- wolframite InTaO4 (P2/c), -2% uniaxial strain along [100]: DFT (PBEsol) static dielectric constant 17.7
- SnMg2O4 (P-3m1, trigonal): DFT (PBEsol) static dielectric constant 13.6 [experiment: SnMg2O4 (alloy, Fd-3m): static permittivity = 7.6 (microwave cavity)]